DFT results

Compound & Space group & Case & Functional & Calculated smallest direct gap [eV] & experiment \\
\hline
trigonal SiC & P3m1, trigonal & - & GW (G₀W₀@PBE) & 3.811 & SiC (cubic, F-43m): smallest direct gap 6.0 eV (300 K) \\
stishovite (SiO₂) & - & - & GW (G₀W₀@PBE) & 7.778 & optical gap 8.75 eV (single crystal, 290 K, optical absorption threshold) \\
SnGeBi4Te8 & - & sheet & GGA-PBE & 0.973 & - \\
Hf3ZrS8 & P-4m2 & - & vdW-DF-cx & 0.636 & - \\
monoclinic Ge₈S₃Se₄Te & Pm, monoclinic & shear strain of +1.5% between the [001] and [010] directions & PBE0@PBE & 1.643 & - \\
B3 LiCl & - & - & GW (G₀W₀@PBE) & 8.927 & LiCl (Fm-3m): optical gap 8.6 eV (lowest absorption peak) \\
cubic Pb₂ZrTiO₆ & Fm3̄m, cubic & - & HSE & 3.559 & - \\
monoclinic W₄Se₅Te₃ & Cm, monoclinic & +1.5% strain along [001], no Poisson relaxation & PBE+D3(BJ) & 1.024 & - \\